Computed values

With DFT-r2SCAN, we obtain for tetragonal Sc$_{2}$HfGaC (P4/mmm) an average volume per atom of 17.5 Å^3/atom.
Calculations on orthorhombic ScZrSiGeAs$_{2}$ (Pmm2) with r2SCAN-L yield a N(E) within ~0.4 eV of E$_{F}$ of 0.534 states/eV per atom and a ΔH$_{mix}$ relative to ScZrGe$_{2}$As$_{2}$ (P4mm) and ScZrSi$_{2}$As$_{2}$ (P4mm) of 4.533 meV atom⁻¹.
With PET-OMat-S (machine-learned potential), we obtain for monoclinic Li$_{2}$WOF$_{5}$ (Cm) an average volume per atom of 11.3 Å^3/atom.
Calculations on monoclinic Bi$_{2}$LuO$_{4}$F (C2/m) with DFT-PBEsol yield a calculated direct gap E$_{g}$,dir of 2.561 eV.
Calculations on tetragonal ordered CdSi$_{0.5}$Ge$_{0.5}$N$_{2}$ (I$\bar{4}$) with TASK yield a hole effective mass (harmonic mean over directions) of 1.093 m_0.
Calculations on TaCoPtZn (I-4m2) with DFT-HSE06 yield a calculated band-gap energy of 0.00 eV.
Calculations on BaNiO3 (barium nickelate) (P63mc, hexagonal) (biaxially strained by +1% in the (0001) plane) with DFT-HSE06 yield a calculated band-gap energy of 3.17 eV.
Calculations on tetragonal NbCoGa$_{2}$ (P4/mmm) (uniaxially strained by -3% along [100], zero transverse strain) with DFT-PBEsol yield a lowest optical-branch frequency at the BZ center (negative for an imaginary mode) of 129.6 cm⁻¹.
With DFT-r2SCAN, we obtain for orthorhombic Co$_{4}$AlIn$_{2}$Ge (Pmmm) (ε$_{biax}$ = +4.5% in the (001) plane) a N(E) within ~0.2 eV of E$_{F}$ of 0.498 states/eV per atom, a spin polarization ratio near the Fermi energy of -16.16 %, a highest spin magnetic moment among all atomic sites of 1.026 Bohr magnetons, a strain energy per atom of 40.21 meV atom⁻¹ and an average in-plane stress (tensile positive) of 9.512 GPa.
Calculations on orthorhombic MgThN$_{2}$ (Pmmn) with DFT-r2SCAN yield a hole effective mass (harmonic mean over directions) of 1.275 m_0.
Calculations on NbCo2Cu (Fm-3m) (-1.5% biaxial strain in the (001) plane) with DFT-HSE06 (remark: without LO-TO splitting) yield a top zone-centre optical mode of 261 cm⁻¹.
With r2SCAN+rVV10+SOC, we obtain for monoclinic InGa$_{2}$P$_{2}$Sb (Cm) an average volume per atom of 24.6 Å^3/atom.
With DFT-HSE06, we obtain for Mg3Nb2O8 (R-3m) an average volume per atom of 11.9 Å^3/atom.
With M05, we obtain for cubic magnesium indate (MgIn$_{2}$O$_{4}$) (Fd$\bar{3}$m) (same cell size and shape as CdIn$_{2}$O$_{4}$) a calculated band-gap energy of 4.10 eV.
Calculations on A15 Ta$_{3}$Ge (Pm$\bar{3}$n) with AM05 (remark: doubtful: it includes the strain energy of another functional's geometry) yield a formation energy per atom of -0.21 eV atom⁻¹.
With PET-OMAD-S (machine-learned potential), we obtain for Sc4SiSe3 (I4/mmm) (+2% uniaxial strain along [100]) an average volume per atom of 20.0 Å^3/atom.
With PBEsol+SOC, we obtain for rhombohedral LaCu$_{2}$Si (R$\bar{3}$m) a calculated band-gap energy of 0.00 eV.
Calculations on tetragonal ordered SnSi$_{1.5}$Ge$_{0.5}$C$_{2}$ (I$\bar{4}$m2) with DFT-r2SCAN yield a formation energy per atom of 0.38 eV atom⁻¹.
Calculations on monoclinic TaOI$_{2}$ (C2/m) with HSE06+D3 yield a cell length a of 15.85 Å, a lattice parameter b of 3.862 Å, a c-axis length of 7.441 Å, a ρ$_{calc}$ of 6.813 g cm⁻³, a mean distance to the closest neighbouring atom of 2.374 Å and a conventional-cell β of 105.3 deg. In experiments on it, a = 15.305, b = 3.863, c = 7.467 Å (single crystal, single-crystal X-ray diffraction, on the paper's own axes).
Calculations on orthorhombic ordered In$_{0.25}$Al$_{0.75}$As$_{0.25}$Sb$_{0.75}$ (Amm2) with PET-OMat-S (machine-learned potential) (remark: without LO-TO splitting) yield a top zone-centre optical mode of 327 cm⁻¹.
Calculations on MgGaAlSeSTe2 (P1) with SevenNet-0 (machine-learned potential) yield a polycrystalline shear wave velocity of 1.798 km s⁻¹ and a Debye temperature from elastic constants of 195.6 K.
With DFT-r2SCAN, we obtain for HfSnO4 (Cmmm) (at 9 GPa) a lowest optical-branch frequency at the BZ center (negative for an imaginary mode) of 87.68 cm⁻¹, an average κ$_{L}$ at room temperature of 36.35 W m⁻¹ K⁻¹ and a directionally averaged lattice thermal conductivity at room temperature without isotope scattering of 37.08 W m⁻¹ K⁻¹.
With optB88-vdW, we obtain for monoclinic SnTeSe$_{4}$ (C2/m) an average volume per atom of 27.9 Å^3/atom.
With DFT-r2SCAN, we obtain for tetragonal ordered CaSn$_{0.5}$Ge$_{0.5}$As$_{2}$ (I$\bar{4}$) a CBM effective mass of 1.37 m_0.
With Stillinger-Weber (force field), we obtain for trigonal Cd$_{3}$Hg$_{3}$Se$_{5}$Te (P3m1) a C44 of 20.54 GPa, a VRH Poisson's ratio of 0.305, an aggregate compressional wave velocity V$_{P}$ of 3.365 km s⁻¹, a polycrystalline shear wave velocity of 1.783 km s⁻¹ and a Debye temperature from elastic constants of 193.6 K.
With WC, we obtain for double perovskite Rb$_{2}$NaInF$_{6}$ a calculated direct gap E$_{g}$,dir of 5.478 eV.
Calculations on tetragonal Bi$_{2}$N (I4$_{1}$/amd) with r2SCAN+rVV10 yield a N(E) within ~0.2 eV of E$_{F}$ of 0.344 states/eV per atom.
With rigid-ion Morse (force field), we obtain for paraelectric barium monoaluminate (uniaxially strained by +1.5% along [1$\bar{1}$00], zero transverse strain) (remark: without LO-TO splitting) a top zone-centre optical mode of 903 cm⁻¹.
Calculations on monoclinic ordered Cu$_{2}$ZrSe$_{1.5}$S$_{1.5}$ (Cm) with DFT-HSE06 yield a formation energy per atom of -0.98 eV atom⁻¹.
With TPSS, we obtain for trigonal Hf$_{3}$TiCN$_{3}$ (P3m1) (remark: doubtful: it includes the strain energy of another functional's geometry) a formation energy per atom of -1.53 eV atom⁻¹.
With optB88-vdW, we obtain for WMoN (P4/nmm) an average volume per atom of 12.2 Å^3/atom.
With PET-MAD-S 1.6 (machine-learned potential), we obtain for orthorhombic BeZnTeSe (Pmc2$_{1}$) an average volume per atom of 22.6 Å^3/atom.